Calculated properties

DD-RSH-CAM gives Ba₂O₆PbW (C2/m) (lattice fixed to that of Ba₂CaWO₆) a calculated smallest direct gap of 2.652 eV.

r2SCAN+D3(BJ) predicts that Sn3SiS4Se4 (P2/m) (on the lattice of Sn3GeS4Se4) has a calculated band gap E_g of 0.96 eV.

rVV10 predicts that C₁₈H₁₄O₂S₂ (P1̄) has an average volume per atom of 10.2 Å³ per atom. As measured, it has a volume of 10.94 Å³/atom (293 K, diffraction).

SevenNet-0 (machine-learned potential) gives La4AsTe7 (P-4m2) (remark: without LO-TO splitting) a top zone-centre optical mode of 129 cm⁻¹.